First-principles data

| Crystal | Symmetry | System | experiment | Theory | Remark | Result |
|---|---|---|---|---|---|---|
| NiPdPtFe | No. 65 | -0.75% equibiaxial strain in (001) | - | PBE | - | unit-cell parameter a 7.443 angstrom; unit-cell parameter b 10.74 angstrom; lattice parameter c 2.718 angstrom; calculated density 12.72 g/cm³; mean nearest-neighbor separation 2.590 angstrom; shortest Ni–neighbor distance in the first coordination shell 2.541 angstrom |
| CuH (copper hydride) | No. 186 | +2% equibiaxial strain in (10-10) | unstrained CuH (P63mc): volume 8.36 Å³/atom (diffraction) | CHGNet 0.3.0 (machine-learned potential) | - | cell volume per atom 8.1 A^3/atom |
| Hf2ScKO6 | No. 121 | - | - | LDA | doubtful | conduction-band effective mass 4.08 m₀ |
| HfSTe | - | two-dimensional crystal, strained +1% along both in-plane axes | - | PBEsol | without LO-TO splitting | highest phonon wavenumber at q = 0 (without LO–TO splitting) 287 cm⁻¹ |
| Cu4AgIr | No. 6 | - | - | SevenNet-l3i5 (machine-learned potential) | - | lowest q = 0 optical phonon frequency ν_opt (minus sign if imaginary) 45.72 cm⁻¹ |
| CrGeTe2 | Pnnm | -0.8% biaxial strain in the (001) plane | - | PBE | - | density of states within about 0.2 eV of the Fermi energy 0.263 states/eV per atom; spin polarization ratio near the Fermi energy 98.07 %; maximum spin magnetic moment on a single atom 3.445 μ_B; elastic strain energy 0.930 meV per atom; mean in-plane stress σ∥ (positive = tensile) -0.611 GPa |
| TiO2 (titanium dioxide) | No. 227 | +0.75% equibiaxial strain in (001) | unstrained TiO2 (rutile, P42/mnm): density 4.17 g/cm³ | LDA | - | calculated density 1.856 g/cm³; mean nearest-neighbor separation 1.797 angstrom; shortest O–neighbor distance in the first coordination shell 1.797 angstrom; first-shell O bond distance (max.) 1.797 angstrom; (001) out-of-plane strain -1.197 % |
| MoReS3Se | P3m1 | - | - | LDA | - | density of states within about 0.2 eV of the Fermi energy 0.605 states/eV per atom; maximum spin magnetic moment on a single atom 0.023 μ_B |